DFT-LDA run on GaCdInO4 in R3m, no. 160, at 7.5 GPa finished: theoretical direct band gap = 0.881 eV
rVV10 run on 2H-MoTe2, +2.4% uniaxial strain along [1-100] finished: theoretical direct band gap = 0.876 eV [experiment: unstrained MoTe2 (P63/mmc): smallest direct gap = 1.03 eV (room-temperature photoluminescence)]
DFT-LDA run on SiGe in Cm, no. 8 finished: theoretical direct band gap = 0.647 eV
DFT (PBEsol) run on NaNbSeS in P-6m2, no. 187 finished: theoretical direct band gap = 0.904 eV
DFT (PBEsol) run on B3 BeS, +1.5% uniaxial strain along [001], other dimensions held finished: theoretical direct band gap = 5.481 eV
GW (G₀W₀@PBE) run on zinc-blende ZnO finished: theoretical direct band gap = 1.907 eV [experiment: band gap = 3.27 eV (zinc blende)]
DFT-LDA run on NaLiTa2O6 in R3, +1.5% uniaxial strain along [0001], other dimensions held finished: theoretical direct band gap = 3.151 eV
rVV10 run on ferroelectric orthorhombic ZrO2 finished: theoretical direct band gap = 4.019 eV [experiment: ZrO2 (monoclinic, P21/c): smallest direct gap = 5.3 eV (electron energy loss spectroscopy)]
GW (G₀W₀@PBE) run on In2GaP3 in P3m1, +1.5% biaxial strain in the (0001) plane finished: theoretical direct band gap = 1.067 eV
DFT (PBE) run on Rb2FCl in Pma2, -1% uniaxial strain along [100] finished: theoretical direct band gap = 4.735 eV
r2SCAN+rVV10 run on Mo2S3Se in P2_1/m, no. 11 finished: theoretical direct band gap = 1.421 eV
PBE+D3(BJ) run on Mg3Zn5O8 in Pm, +2% uniaxial strain along [001] finished: theoretical direct band gap = 1.600 eV
SCAN run on MgZnSe2 in P3m1, no. 156 finished: theoretical direct band gap = 2.184 eV
DFT (PBEsol) run on cubic CaF2, +1% biaxial strain in the (001) plane finished: theoretical direct band gap = 7.032 eV [experiment: unstrained CaF2 (fluorite, Fm-3m): smallest direct gap = 11.7 eV (single crystal, Γ15-Γ1 interband transition, above exciton peak, reflection spectra)]
DFT (PBEsol) run on zinc-blende SnC in F-43m finished: theoretical direct band gap = 0.810 eV
HSE03 run on Zn6P3BrCl2 in P31m finished: theoretical direct band gap = 0.372 eV